Y2MnO2I4 (space group P-4m2) was studied in r²SCAN+rVV10, where its theoretical band gap equals 2.6 eV. SrTeO3 (space group R3c) was studied in HSE06, where its theoretical band gap equals 5.0 eV. CsZn4P3 (space group P4/mmm) (gap: HSE06, wavelength: 589, thickness: 500) was studied in r²SCAN with independent particles and HSE06's gap, where its electronic permittivity by independent particles equals 8.69. Within r2SCAN, lithium tetrahydridoberyllate (Li$_{2}$BeH$_{4}$) (space group Fd$\bar{3}$m) is found to have a formation energy of -0.3 eV/atom. La2PdAs2 (space group P63/mmc) was studied in r2SCAN, where its theoretical band gap equals 0.0 eV. Within r²SCAN+U, CeAgRb$_{2}$F$_{6}$ (space group Fm$\bar{3}$m) is found to have a theoretical band gap of 1.3 eV. Within r2SCAN, NpSrF$_{6}$ (space group P2$_{1}$/m) is found to have a density of 6.65 g/cm³, an energy above competing phases of -15 meV/atom and a cohesive energy of 5.56 eV/atom. Within spin-polarised G0W0 from r²SCAN (with PBEsol+U's spin-orbit coupling added), CrSrO$_{2}$ (space group P4/mmm) (start: r²SCAN) is found to have a band gap by G0W0 from r2SCAN with spin-orbit coupling of 1.08 eV, a splitting of the conduction edge between the spins by G0W0 from r2SCAN with spin-orbit coupling of 0.00 eV and a margin from the conduction edge up to the lowest empty d level by G0W0 from r2SCAN with spin-orbit coupling of 0.47 eV. Within DD-RSH-CAM with spin-orbit coupling, Cs$_{2}$P$_{3}$ (space group Fmmm) is found to have a theoretical excess of the least direct gap over the band gap by DD-RSH-CAM of 0.11 eV. Within PBE, AlNiBeN$_{2}$ (space group R3m) is found to have a largest atomic moment of 0.33 μB, a magnetisation of 0.10 T, a size of the spin polarisation at Fermi level of 47 % and a lead of parallel spins over the best other order of 1 meV per magnetic atom. Within r2SCAN, Ir$_{2}$HfB$_{2}$ (space group Fddd) is found to have a formation energy of -0.6 eV/atom. EuB$_{2}$O$_{3}$F$_{2}$ (space group Pmn2$_{1}$) was studied in r2SCAN, where its volume equals 10 Å³/atom. CrMg$_{2}$F$_{6}$ (space group Pmn2$_{1}$) was studied in r²SCAN+rVV10, where its net magnetic moment equals 0.0 μB/atom. Within PBE, Fe2P-type barium diiodide is found to have a volume of 43 Å³/atom. In experiments on BaI2 (Pnma), the volume is 42.18 Å³/atom (diffraction). Within r2SCAN, Al$_{4}$Ba$_{3}$Ge$_{2}$ (space group P$\bar{6}$2m) is found to have a theoretical band gap of 0.0 eV. Ni$_{2}$YB$_{2}$ (space group I4/mmm) was studied in LDA, where its volume equals 11 Å³/atom. Pd$_{4}$BaGe$_{4}$ (space group I422) was studied in r2SCAN, where its energy above competing phases equals 47 meV/atom and its states at Fermi level equals 0.26 per eV per atom. Fe$_{2}$CuNaS$_{4}$ (space group Cm) was studied in r²SCAN+rVV10, where its net magnetic moment equals 0.0 μB/atom. LuBr2F (space group P63/mmc) was studied in r²SCAN+rVV10, where its formation energy equals -2.8 eV/atom. CsNaH2 (space group P4/nmm) was studied in r2SCAN, where its volume equals 23 Å³/atom. Li2CoCl4 (space group Cmmm) was studied in PBE, where its volume equals 19 Å³/atom. Y$_{2}$Ca$_{2}$SiS$_{3}$ (space group Pmmn) was studied in r2SCAN, where its shear modulus equals 43.8 GPa and its Young's modulus equals 107 GPa. Within PBE, Mn$_{2}$NaF$_{7}$ (space group C2/c) is found to have a theoretical band gap of 0.0 eV. MnFeMoO6 (space group I212121) was studied in PBE, where its formation energy equals -1.6 eV/atom. Within r2SCAN, TiNpU (space group P$\bar{6}$m2) is found to have a theoretical band gap of 0.0 eV. MnCs$_{4}$S$_{4}$ (space group P2/m) was studied in r2SCAN, where its largest atomic moment equals 4.08 μB, its magnetisation equals 0.00 T and its lead of parallel spins over the best other order equals -182 meV per magnetic atom. Within r2SCAN, Mn$_{2}$Sr$_{3}$P$_{4}$ (space group C2/m) is found to have a density of 3.83 g/cm³ and a cohesive energy of 3.81 eV/atom. Rb2NaAlSb2 (space group Ibam) was studied in PBE, where its density equals 3.61 g/cm³, its energy above competing phases equals -92 meV/atom and its cohesive energy equals 2.38 eV/atom. Within PBE, AgMnF4 (space group I41md) is found to have a density of 4.31 g/cm³, an energy above competing phases of 23 meV/atom and a cohesive energy of 3.80 eV/atom. Mo$_{3}$B$_{2}$C (space group Cmmm) was studied in r2SCAN, where its net magnetic moment equals 0.0 μB/atom. Within PBE+U, ZnFeO2 (space group Pna21) is found to have a largest atomic moment of 3.26 μB, a magnetisation of 0.00 T and a lead of parallel spins over the best other order of -36 meV per magnetic atom. Within TASK, BiNa$_{2}$F$_{6}$ (space group P4$_{2}$/mnm) is found to have a theoretical excess of the least direct gap over the band gap in TASK of 2.47 eV.